Simulation summary

formula & space group & theory & result & observed \\
\hline
HfCoBC & P4/nmm & DFT (r2SCAN) & unsigned quadrupole coupling constant (QCC) of Co 41.8 MHz; maximum cobalt nuclear quadrupole resonance (NQR) frequency 8.95 MHz; B-site V$_{zz}$ -0.91 ×10²¹ V/m²; η of the EFG at B 0.00; unsigned quadrupole coupling constant (QCC) of B 0.890 MHz; maximum boron nuclear quadrupole resonance (NQR) frequency 0.445 MHz & - \\
D03 Mn$_{3}$Si & - & DFT (r2SCAN) & plasma frequency 3.20 eV; Fermi-surface rms average of v$_{F}$ 2.94 ×10⁵ m/s; ρ$_{0}$ × λ 14.7 ×10⁻¹⁶ Ω m²; current spin polarisation P 100 % & - \\
YAgTeS & P2$_{1}$ & hybrid DFT (HSE06) & calculated energy band gap 1.46 eV & - \\
NbRhIrZn & I-4m2 & DFT (r2SCAN) & average Bader charge of Nb 1.52 e; average Bader charge of Rh -0.67 e; average Bader charge of Ir -1.17 e; average Bader charge of Zn 0.33 e & - \\
CeBiNSe2 & P4/nmm & r2SCAN+rVV10 shifted to the HSE06 gap & calculated onset energy in excess of the band gap E$_{g}$ 0.03 eV; direct optical absorption onset E$_{onset}$ at 10 μm⁻¹ 1.31 eV; direct absorption coefficient at 589 nm 58 per μm; ideal solar cell efficiency for a 0.5 μm thick absorber with direct absorption only 30.3 % & - \\
Y$_{3}$RhPt$_{2}$Zn$_{2}$Sn & Amm2 & DFT (r2SCAN) & electronic density of states N(E$_{F}$) with SO coupling 0.62 per eV per atom & - \\
Ba$_{2}$AlS$_{4}$ & P2$_{1}$/m & hybrid DFT (HSE06) & calculated energy band gap 0.00 eV & - \\
Rb$_{2}$NaNpCl$_{6}$ & P2$_{1}$/c & r2SCAN+U & formation energy from the elements -2.31 eV/atom & - \\
Ag$_{2}$Mg(SeO$_{3}$)$_{2}$ & C2/m & DFT (r2SCAN) & minimum Se–O interatomic distance 1.67 Å; minimum Mg–O interatomic distance 2.09 Å; minimum Ag–O interatomic distance 2.50 Å & - \\
V$_{4}$CuAuC$_{2}$ & P$\bar{6}$m2 & DFT (r2SCAN) & reflectance at 450 nm 52 %; reflectance at 550 nm 58 %; reflectance at 633 nm 61 %; reflectance at 650 nm 61 % & - \\
La5CuS8 & I-4 & r2SCAN + spin-orbit coupling & valence-band spin-splitting energy 1 meV; spin splitting Δ$_{CB}$ 0.00 meV & - \\
La$_{2}$HfO$_{5}$ & Cmcm & hybrid DFT (HSE06) & calculated energy band gap 5.04 eV & - \\
MnAs$_{2}$O$_{6}$ & P$\bar{3}$1m & r2SCAN+U & hydrostatic pressure coefficient of the energy gap -8.5 meV/GPa; calculated volume deformation potential of the band gap a$_{V}$ 1.19 eV; calculated hydrostatic deformation potential of the lowest direct gap (dE/d ln V) 1.23 eV; fractional change in magnetic moment per fractional change in volume 0.05; hydrostatic bulk modulus 141 GPa & - \\
HgMn$_{4}$Br$_{8}$ & R$\bar{3}$m & r2SCAN+U+rVV10 & modulus of the Mn atomic spin moment with SO coupling 4.57 μB; total spin mag. moment incl. SO coupling 20.00 μB per formula unit & - \\
TiNbPd2 & P4/mmm & DFT (r2SCAN) & reflectance at 450 nm 50 %; reflectance at 550 nm 57 %; reflectance at 633 nm 65 %; reflectance at 650 nm 66 % & - \\
Sc$_{4}$PtGa$_{3}$ & P4/mmm & DFT (r2SCAN) & real part of the relative permittivity at 633 nm -2.6; Im(ε) at 633 nm 22 & - \\
Ca2Fe2Ge2C & C2/m & DFT (r2SCAN) & K$_{0}$ 74 GPa & - \\
RbMgCrCl$_{6}$ & P312 & r2SCAN+U+rVV10 & Rb-site V$_{zz}$ -4.04 ×10²¹ V/m²; η of the EFG at Rb 0.00; unsigned quadrupole coupling constant (QCC) of Rb 13.1 MHz; maximum rubidium nuclear quadrupole resonance (NQR) frequency 6.53 MHz; Mg-site V$_{zz}$ 0.20 ×10²¹ V/m²; η of the EFG at Mg 0.00 & - \\
Sr$_{3}$Fe$_{2}$GaO$_{9}$ & P$\bar{3}$m1 & hybrid DFT (HSE06) & largest sphere-integrated Fe moment magnitude 3.27 μB & - \\
ordered W$_{0.5}$Mo$_{0.5}$TeS & P$\bar{6}$m2 & r2SCAN+rVV10 & volume per atom 21.5 Å³/atom & - \\
La8In2Al & C2/m & DFT (r2SCAN) & calculated energy band gap 0.00 eV & - \\
Ba$_{2}$Ag$_{3}$InSb$_{4}$ & P$\bar{4}$m2 & r2SCAN+rVV10 & 5p-projected electron count per Ba site in the occupied bands 6.0; centroid of the occupied Ba 5p PDOS (E$_{F}$ = 0) -14.31 eV; 4d-projected electron count per Ag site in the occupied bands 9.8; centroid of the occupied Ag 4d PDOS (E$_{F}$ = 0) -5.17 eV; 5s-projected electron count per In site in the occupied bands 1.4; centroid of the occupied In 5s PDOS (E$_{F}$ = 0) -5.80 eV & - \\
V$_{3}$Mo$_{3}$Ge$_{2}$ & R32 & DFT (r2SCAN) & 3d-projected electron count per V site in the occupied bands 4.0; centroid of the occupied V 3d PDOS (E$_{F}$ = 0) -1.93 eV; 4d-projected electron count per Mo site in the occupied bands 5.4; centroid of the occupied Mo 4d PDOS (E$_{F}$ = 0) -2.61 eV; 4s-projected electron count per Ge site in the occupied bands 1.3; centroid of the occupied Ge 4s PDOS (E$_{F}$ = 0) -9.98 eV & - \\
Zr$_{5}$CuSn$_{3}$ & P6$_{3}$/mcm & DFT (r2SCAN) & (ρλ)_max (worst transport axis) 37.8 ×10⁻¹⁶ Ω m² & - \\
La$_{3}$MoN$_{5}$ & I4/mcm & r2SCAN shifted to the HSE06 gap & calculated onset energy in excess of the band gap E$_{g}$ 0.62 eV; direct optical absorption onset E$_{onset}$ at 10 μm⁻¹ 2.86 eV; direct absorption coefficient at 589 nm 0.75 per μm; ideal solar cell efficiency for a 0.5 μm thick absorber with direct absorption only 16.0 % & - \\
Sc$_{4}$GeTe$_{3}$ & Cmmm & DFT (r2SCAN) & modulus of elasticity in shear 42.7 GPa; Young's modulus E 106 GPa; Poisson's ratio ν 0.24; density ρ 5.39 g/cm^3; hydrostatic bulk modulus 68.9 GPa; Ranganathan–Ostoja-Starzewski anisotropy index 0.56 & - \\
Bi$_{2}$In$_{3}$O$_{8}$ & C2/m & DFT (r2SCAN) & 6s-projected electron count per Bi site in the occupied bands 1.7; centroid of the occupied Bi 6s PDOS (E$_{F}$ = 0) -8.51 eV; 6p-projected electron count per Bi site in the occupied bands 1.2; centroid of the occupied Bi 6p PDOS (E$_{F}$ = 0) -3.88 eV; 5s-projected electron count per In site in the occupied bands 0.5; centroid of the occupied In 5s PDOS (E$_{F}$ = 0) -5.17 eV & - \\
InSb2Se4Br & C2/m & hybrid DFT (HSE06) & calculated smallest direct gap 1.69 eV; calculated fundamental gap including spin–orbit effects 1.53 eV; calculated lowest direct energy gap with spin–orbit effects 1.61 eV & band gap = 1.35 eV (UV-vis diffuse reflectance) \\
Ba$_{8}$Ca & I4/mmm & DFT (r2SCAN) & fractional change in magnetic moment per fractional change in volume -0.18; hydrostatic bulk modulus 8.7 GPa & - \\
ordered CdGe$_{0.5}$Si$_{0.5}$P$_{2}$ & I$\bar{4}$ & GW (G0W0 from r2SCAN) & calculated smallest direct gap 2.20 eV; quasiparticle residue at the top of the valence band 0.77; CBM quasiparticle weight Z 0.78; calculated fundamental gap including spin–orbit effects 2.15 eV; calculated lowest direct energy gap with spin–orbit effects 2.20 eV & - \\
La2Ir4GeSb3 & P-4m2 & DFT (r2SCAN) & ε″ (interband, 0.5 eV) 40; ε″ (interband, 0.75 eV) 23; ε″ (interband, 1 eV) 20; ε″ (interband, 1.25 eV) 23; ε″ (interband, 1.5 eV) 19; ε″ (interband, 2 eV) 13 & - \\
LaRh$_{2}$B$_{2}$ & Fddd & DFT (r2SCAN) & reflectance dip wavelength 700 nm; reflectance R(λ$_{dip}$) 39 % & - \\